Within r²SCAN, NdCoO3 (R-3c) is found to have an average volume per atom of 10.7 Å3/atom. When NdCoO3 (Pm-3m) is measured, the volume is 10.72 Å³/atom (diffraction). Within r²SCAN, K3Na2F5 (I4/mmm) is found to have a ΔHf of -2.87 eV atom⁻¹. KSbP₂S₆ (P2₁2₁2₁, orthorhombic) was studied in r2SCAN+rVV10, where its ΔHf equals -0.57 eV atom⁻¹. Within r²SCAN, KBiZr₂O₆ (potassium bismuth zirconium oxide) (R3, rhombohedral) is found to have a magnetic moment per atom of 0.00 Bohr magnetons per atom. InSbSe₃ (R3m, rhombohedral) was studied in r²SCAN, where its ΔHf equals -0.47 eV atom⁻¹. Within anisotropic Eliashberg theory in PBEsol, Li₄Be₂GeSi (P6̄m2, hexagonal) is found to have an anisotropic Eliashberg Tc of 0.0 K. Ba₂PbWO₆ (barium lead tungsten oxide) (R3̄, rhombohedral) was studied in a calculation of effective masses (r2SCAN on HSE06's structure, without spin-orbit coupling), where its smallest principal effective mass of holes equals 0.45 m_e, its maximum eigenvalue of the hole effective-mass tensor equals 0.63 m_e, its splitting between the top two valence bands at the VBM equals 1.57 eV, its smallest splitting between the lowest and next conduction bands near the conduction band minimum equals 0.34 eV and its minimum VB1–VB2 splitting over states near the VBM equals 1.16 eV. Within r²SCAN, Na₂TlNb₃O₉ (sodium thallium niobium oxide) (P3c1, trigonal) is found to have an ε∞ (r2SCAN) of 5.35. CaZn(SCN)₄ (P1̄, triclinic) was studied in r²SCAN, where its ΔHf equals -0.21 eV atom⁻¹. Within HSE, HgInAlS4 (I-4) is found to have a ΔHf of -0.77 eV atom⁻¹. Within r²SCAN, intermetallic MgHgIn (Pmma, orthorhombic) is found to have a magnetic moment per atom of 0.00 Bohr magnetons per atom. Within PBEsol with the coupling to phonons, SrRhN (strontium rhodium nitride) (P4₂/mmc, tetragonal) is found to have a linear specific heat coefficient of 3.48 mJ/(mol K²). SiOSe (P2₁/c, monoclinic) was studied in r2SCAN+rVV10, where its ΔHf equals -1.69 eV atom⁻¹. Within r2SCAN+rVV10, Pd2BiTe (P-6m2) is found to have a volumetric mass density of 10.43 g/cm^3, a formation energy ΔEcp relative to the most competing phases of -7 meV atom⁻¹, a cohesion energy of 3.85 eV atom⁻¹ and a Fermi-level density of states of 0.46 per eV per atom. Within HSE, InGaO₃ (indium gallium oxide) (Pna2₁, orthorhombic) is found to have a magnetic moment per atom of 0.00 Bohr magnetons per atom. K2NaCoF6 (Immm) was studied in r2SCAN+U, where its average volume per atom equals 14.0 Å3/atom.